DFT results

N12 run on Sn3SiGe4 (Amm2, No. 38) finished: cell volume per atom = 27 A^3/atom
LDA run on Zr-Hf-Ru compound Zr4HfRu (P4/mmm, No. 123) finished: ΔHf = -0.2 eV/atom
r2SCAN run on MgCdZn2Se4 (magnesium cadmium zinc selenide) (R3m, No. 160) finished: mass per unit volume = 4.823 g/cm³, average nearest-neighbor distance = 2.495 Å, lattice constant a = 4.130 Å, unit-cell edge length c = 40.79 Å, average distance from the Se site to its 4 nearest neighbors = 2.538 Å
LDA run on ZrTiSi2 (zirconium titanium silicide) (Amm2, No. 38) (remark: doubtful: it includes the strain energy of another functional's geometry) finished: E − E(Pmn21) = 23.31 meV per atom
MACE-MPA-0 (machine-learned potential) run on RhPt2Si (rhodium platinum silicide) (C2/m, No. 12) finished: Hill shear modulus = 74.04 GPa, Hill Young's modulus EH = 199.2 GPa, Poisson's ratio (Hill) = 0.345, longitudinal wave velocity of the polycrystalline aggregate = 4.585 km/s, transverse wave speed cT in a polycrystalline solid = 2.228 km/s, Debye temperature from elastic constants = 305.6 K
r2SCAN+D3(BJ) run on ZrMoS4 (zirconium molybdenum sulfide) (Cm, No. 8) finished: frequency of the lowest Γ-point optical mode (negative values denote imaginary frequencies) = 108.8 cm-1
PBEsol run on CsNbO3 (P4mm) finished: frequency of the lowest Γ-point optical mode (negative values denote imaginary frequencies) = 87.87 cm-1, average electronic part of the relative permittivity = 4.304, static refractive index n(0) averaged over directions = 2.075, ne − no = -0.290
PET-OMAD-S (machine-learned potential) run on AgAlSiTe2Se2 (C2) finished: ΔHf = -0.3 eV/atom
r2SCAN run on KZrAsO5 (C2/c, No. 15) (remark: without LO-TO splitting) finished: highest Γ-point phonon frequency = 906 cm-1
r2SCAN run on Rb2LiIrBr6 (rubidium lithium iridium bromide) (P-3m1, No. 164), biaxial ε∥ = +2.4%, (11-20) plane finished: calculated E_gap = 2.0 eV
r2SCANh run on Ca2PI (R3m, No. 160) finished: calculated smallest valence-to-conduction band gap at the same k-point = 2.860 eV
PBEsol run on Cd3HgSTe3 (P3m1, No. 156), uniaxial strain ε = -1% along [11-20] finished: strain energy = 0.300 meV per atom, applied uniaxial stress (σ > 0 for tension) = -0.340 GPa
r2SCAN+D3(BJ) run on strontium orthogermanate (P21/m, No. 11) finished: cell volume per atom = 15 A^3/atom
SevenNet-0+D3(BJ) (machine-learned potential) run on α-PtO2 (P-3m1) finished: cell volume per atom = 12 A^3/atom
r2SCAN+D3(BJ) run on Bi3AlS6 (R3m) finished: cell volume per atom = 24 A^3/atom
vdW-DF3-opt2 run on V-Cr compound V5Cr3 (R32, No. 155) finished: calculated E_gap = 0.0 eV
SevenNet-0 (machine-learned potential) run on V-Rh-Pt-Zn compound VRhPtZn (I-4m2, No. 119) finished: cell volume per atom = 14 A^3/atom
LDA run on LiSrP (P63/mmc) finished: ΔHf = -1.1 eV/atom
PBEsol run on Mo-Ru-Ni compound MoRu2Ni2 (I4mm, No. 107), under +3% shear between [001] and [110] finished: electronic DOS in a window of about ±0.2 eV centered on the Fermi energy = 1.178 states/eV per atom, strain energy = 6.441 meV per atom, shear stress component = 5.452 GPa
HISS+SOC run on CsMgAgS2 (cesium magnesium silver sulfide) (Cmme, No. 67), biaxial ε∥ = +1.5%, (010) plane finished: frequency of the lowest Γ-point optical mode (negative values denote imaginary frequencies) = 23.53 cm-1
vdW-DF2 run on 1T-niobium ditelluride (P-3m1, No. 164) (remark: without LO-TO splitting) finished: highest Γ-point phonon frequency = 223 cm-1; vs expt.: NbTe2 (monoclinic distorted 1T, C2/m): highest zone-centre phonon = 254.1 cm⁻¹ (Raman spectroscopy)
HSE06 run on Rh-Al compound RhAl3 (P4/nmm, No. 129) (remark: doubtful: differences from other cells or methods may come from unequal k-meshes, smearings or other settings) finished: electronic DOS in a window of about ±0.2 eV centered on the Fermi energy = 0.340 states/eV per atom
PBEsol run on TaNbAg (P4/nmm) finished: elastic stiffness constant C33 = 251.7 GPa, elastic stiffness constant C44 = 46.40 GPa, Drude plasma energy ħω_p averaged over directions = 4.866 eV, Drude ħω_p (ab-plane component) = 4.942 eV, bare c-axis plasma frequency ωp,c = 4.710 eV, bulk resistivity × MFP, directional mean = 10.95 10⁻¹⁶ Ω m²
HISS run on Ba-Zn-Ag compound BaZnAg3 (I4mm, No. 107) finished: electronic DOS in a window of about ±0.2 eV centered on the Fermi energy = 0.349 states/eV per atom
PBEsol run on L13 Pt3Cu finished: cell volume per atom = 14 A^3/atom
PBEsol run on Cd2Hg4SeS5 (Cm, No. 8) finished: transverse wave speed cT in a polycrystalline solid = 1.515 km/s, Debye temperature from elastic constants = 172.5 K
r2SCAN run on CsZnAs (C2/m), at 4 GPa finished: low-frequency dielectric constant = 10
HSE06 run on Pb2LaTaO6 (R-3) finished: cell volume per atom = 16 A^3/atom
GW (G₀W₀@r2SCAN) run on BaYSe2F (P4/mmm, No. 123), biaxial ε∥ = -3%, (001) plane finished: calculated E_gap = 2.9 eV
MACE-MPA-0 (machine-learned potential) run on Pd3PtGe (Pm) finished: cell volume per atom = 16 A^3/atom
PBEsol run on ScInF4 (scandium indium fluoride) (C2/c, No. 15) finished: frequency of the lowest Γ-point optical mode (negative values denote imaginary frequencies) = 37.98 cm-1, average electronic part of the relative permittivity = 3.341, static refractive index n(0) averaged over directions = 1.828
MACE-MPA-0 (machine-learned potential) run on Cu2FeCl4 (copper iron chloride) (I-42m, No. 121) finished: ΔHf = -0.6 eV/atom